Benchmark for AuBe5-type UNi5

Density. Calculations give 11.92 g/cm³ with PBEsol and 11.71 g/cm³ with r2SCAN. Measurements give 11.31 g/cm³ (face-centered cubic) and 11.3 g/cm³.

Formation energy. Calculations give -0.309 eV/atom with rVV10, -0.249 eV/atom with MACE-MPA-0 (machine-learned potential), -0.259 eV/atom with PBEsol and -0.212 eV/atom with r2SCAN. In the lab it is -237.2 kJ/mol, or -0.4098 eV/atom (formation enthalpy, 295 K, solution calorimetry in liquid aluminium).

Lattice constant a. Calculations give 6.696 Å with r2SCAN and 6.666 Å with PBEsol. Measurements give 6.796 Å (single crystal, single-crystal diffraction) and 6.783 Å (PdBe5 type).